Crystal & Symmetry & Case & Functional & Remark & Result & measured \\
\hline
MgZnAsI & P3m1 & - & DFT-PBEsol & - & K$_0$ 28 GPa & - \\
Ge$_3$Si$_3$N$_8$ & R3 & - & DFT (LDA) & - & cell volume per atom 10.1 A^3/atom & - \\
rutile-type CaBr$_2$ & - & at 2 GPa & DFT-PBE & - & calculated lowest direct bandgap 4.399 eV & - \\
Fe$_2$Pt$_3$Pd$_3$ & P4mm & - & DFT-PBEsol & - & cell length a 3.840 angstrom; c-axis lattice parameter 7.679 angstrom; calculated density 14.90 g cm⁻³; average nearest-neighbor distance 2.708 angstrom; shortest Pd nearest-neighbour distance 2.704 angstrom; d$_{max}$ from Pd to its first coordination shell 2.720 angstrom & - \\
CoCuAl2 & P4/mmm & - & DFT-PBE & - & lowest optical phonon frequency at Γ (imaginary shown as negative) 147.5 1/cm & - \\
MgCdZn$_2$S$_4$ & P3m1 & +0.75% uniaxial strain along [11-20] & PBE+D3(BJ)+U & - & electron band mass 0.20 m₀ & - \\
Ba$_2$ZrTiO$_6$ & P4/mmm & -1% uniaxial strain along [110] & DFT-PBEsol & - & average Poisson strain 0.242 % & - \\
HfCo$_3$B$_2$ & P6/mmm & - & revPBE & - & formation enthalpy -0.56 eV per atom & - \\
Mn$_3$Ge & Pm-3m & - & PBE+rVV10L & doubtful & largest local magnetic moment (spin contribution) 1.702 Bohr magnetons & ordered moment 0.87 μB (powder, for Mn, saturation magnetisation per Mn) \\
InAlAsSb & R3m & - & DFT-PBEsol & doubtful & density of states within about 0.2 eV of the Fermi energy 0.040 states/eV per atom & - \\
Cs2TiGe3O9 & P63/m & -1.5% biaxial strain in the (0001) plane & DFT-PBE & - & ε$_⊥$ (normal to the (0001) plane) 0.811 % & - \\
CSi$_3$ & P-4m2 & at 6 GPa & DFT-PBE & - & N(E$_F$) 0.138 states/eV per atom & - \\
Ga$_5$AsSb$_4$ & R3m & - & DFT-PBE & - & density of states within about 0.2 eV of the Fermi energy 0.026 states/eV per atom & - \\
VWS2Se2 & P-6m2 & - & DFT (LDA) & - & net magnetic moment μ 0.00 μ_B/atom & - \\
WIn$_2$B$_2$ & Imm2 & - & MACE-MPA-0 (machine-learned potential) & - & formation enthalpy 0.51 eV per atom & - \\
Ga$_4$TeSe$_2$S & P3m1 & - & SevenNet-0+D3(BJ) (machine-learned potential) & without LO-TO splitting & maximum zone-center phonon frequency (no LO-TO splitting) 288 1/cm & - \\
SnSiO4 & Fmmm & on the lattice of GeSiO4 & DFT-r2SCAN & - & calculated bandgap energy 3.07 eV & - \\
Au$_2$Ga$_2$S$_3$Se & P3m1 & - & PBE+D3(BJ) & - & calculated density 6.793 g cm⁻³; average nearest-neighbor distance 2.496 angstrom; cell length a 4.307 angstrom; c-axis lattice parameter 10.78 angstrom; average distance from the Au site to its 4 nearest neighbors 2.500 angstrom & - \\
GaB$_3$N$_3$P & Pmm2 & - & PET-OMat-S+D3(BJ) (machine-learned potential) & without LO-TO splitting & maximum zone-center phonon frequency (no LO-TO splitting) 1272 1/cm & - \\
zinc-blende MgSe & F-43m & on the lattice of AgSe & DFT-PBEsol & - & average nearest-neighbor distance 2.529 angstrom; average distance from the Mg site to its 4 nearest neighbors 2.529 angstrom & - \\
TaPt$_3$ & Pm-3m & - & MACE-MPA-0 (machine-learned potential) & without LO-TO splitting & maximum zone-center phonon frequency (no LO-TO splitting) 157 1/cm & - \\
Sn$_2$ZrTiO$_6$ & Pmm2 & - & DFT-PBE & - & d$_{max}$ from Ti to its first coordination shell 1.717 angstrom & - \\
TaNbC2 & P-6m2 & +1% uniaxial strain along [11-20] & DFT-PBEsol & - & cell volume per atom 12.9 A^3/atom & - \\
VCuI$_2$F & C2/m & at 6 GPa & rev-vdW-DF2+U & - & net magnetic moment μ 0.00 μ_B/atom & - \\
TiMoCoNi & F-43m & - & PET-OMat-S (machine-learned potential) & - & lowest optical phonon frequency at Γ (imaginary shown as negative) 178.8 1/cm & - \\
InGa$_3$N$_4$ & P-4m2 & -1.2% biaxial strain in the (001) plane & SevenNet-l3i5 (machine-learned potential) & - & cell volume per atom 12.6 A^3/atom & - \\
CuSnO2 & P4mm & -3.6% biaxial strain in the (001) plane, other dimensions held & rev-vdW-DF2 & - & density of states within about 0.2 eV of the Fermi energy 0.242 states/eV per atom; average Fermi velocity 5.104 10⁵ m/s; elastic strain energy 33.28 meV per atom; average in-plane stress (tensile positive) -10.03 GPa & - \\
Sn$_8$S$_3$Se$_3$Te$_2$ & Pm & +3% uniaxial strain along [100] & optB88-vdW & doubtful: the k-points may have missed a band edge, or a crossing of bands & calculated bandgap energy 0.65 eV & - \\
BaLaV2O6 & P4/mmm & - & PBE+U & - & net magnetic moment μ 0.00 μ_B/atom & - \\
HTaO3 & R-3c & - & DFT-PBEsol & - & formation enthalpy -2.13 eV per atom & - \\
TaMo$_3$ & P4/mmm & - & EAM (force field) & - & energy difference ΔE with respect to the Fm-3m ordered configuration 30.67 meV per atom & - \\
Zr$_2$Nb$_3$N$_5$ & P-6m2 & - & DFT-PBE & doubtful: it includes the strain energy of another functional's geometry & formation enthalpy -1.43 eV per atom & - \\